crystal	space group	experiment	theory	result
hexagonal NaSrP	No. 194	-	HSE06	theoretical least direct gap 1.92 eV
orthorhombic TlAl2F7	No. 51	-	HSE06	theoretical least direct gap 5.31 eV
RbBa2Nb3O10	P1	-	HSE06	theoretical least direct gap 3.82 eV
open-framework Si (Si24)	-	smallest direct gap = 1.39 eV (powder, optical absorption edge)	HSE06	theoretical least direct gap 1.09 eV
orthorhombic KNaAg2O4	No. 59	-	HSE06	theoretical least direct gap 2.83 eV
monoclinic LuHf3N5	No. 8	-	HSE06	theoretical least direct gap 2.85 eV
hexagonal NaNbS2	No. 194	-	HSEsol	theoretical least direct gap 1.92 eV; density 4.33 g/cm³; energy above competing phases -66 meV/atom
hexagonal LiSrP	No. 194	-	HSE06	theoretical least direct gap 2.18 eV
cubic double perovskite Pb2ScTaO6	-	-	HSE06	theoretical least direct gap 3.65 eV; density 9.13 g/cm³; energy above competing phases 51 meV/atom
monoclinic NiAsP	No. 9	-	HSE06	theoretical least direct gap 1.51 eV
Y2CBr2	P3m1	-	HSE06	theoretical least direct gap 1.51 eV
tetragonal NaCaBi	No. 129	-	r2SCAN+rVV10	theoretical least direct gap 1.29 eV
orthorhombic LiAg2VO4	No. 31	-	HSE06	theoretical least direct gap 3.06 eV
MgS2	R-3m	-	HSEsol	theoretical least direct gap 2.16 eV; density 2.44 g/cm³; energy above competing phases 121 meV/atom
tetragonal LaOBr	No. 129	optical gap = 5.35 eV (powder, diffuse reflectance edge)	PBE	theoretical least direct gap 3.93 eV
tetragonal NaBiMnO4	No. 129	-	r2SCAN+U	theoretical least direct gap 0.67 eV
triclinic Ba3Bi2Si3O12	No. 2	-	HSEsol	theoretical least direct gap 4.44 eV; theoretical band gap with spin-orbit coupling 4.23 eV; density 5.74 g/cm³; energy above competing phases 25 meV/atom
orthorhombic Cs4Be2TeS3	No. 26	-	HSEsol	theoretical least direct gap 3.17 eV; theoretical band gap with spin-orbit coupling 3.08 eV; density 4.11 g/cm³; energy above competing phases 54 meV/atom
monoclinic Li2Hf3O7	No. 11	-	HSE06	theoretical least direct gap 6.03 eV; theoretical band gap with spin-orbit coupling 6.03 eV; density 7.04 g/cm³; energy above competing phases 127 meV/atom
Cs2InGaH4	P21/m	-	HSE06	theoretical least direct gap 1.10 eV
SrMn2N2	P-3m1	-	r2SCAN+rVV10	theoretical least direct gap 0.33 eV
hexagonal W2MoTe6	No. 189	-	HSE06	theoretical least direct gap 1.42 eV
monoclinic BaZr2SnSe6	No. 11	-	HSE06+D3	theoretical least direct gap 0.75 eV; density 6.06 g/cm³; energy above competing phases 36 meV/atom
Ni2OF3	Amm2	-	HSE06	theoretical least direct gap 2.56 eV; density 4.76 g/cm³
cubic Lu2CdO4	No. 227	-	HSE06	theoretical least direct gap 3.83 eV
Ga2Al4O9	C2/m	-	r2SCAN	theoretical least direct gap 4.50 eV
triclinic K2CuFe(CN)6	No. 2	-	r2SCAN	theoretical least direct gap 1.17 eV
monoclinic FeScTa2O8	No. 10	-	r2SCAN+U	theoretical least direct gap 2.45 eV
monoclinic Ga3Te2Se	No. 12	Ga3Te2Se (alloy, C2/m): band gap = 1.78 eV (nanostructure, room-temperature photoluminescence)	HSE06	theoretical least direct gap 1.83 eV
tetragonal TlCuMgSe2	No. 119	-	HSE06	theoretical least direct gap 1.97 eV
rhombohedral LuIr3Te6	No. 148	-	HSE06	theoretical least direct gap 0.79 eV
cubic Na4Mg(CN2)3	No. 229	-	HSE06	theoretical least direct gap 5.01 eV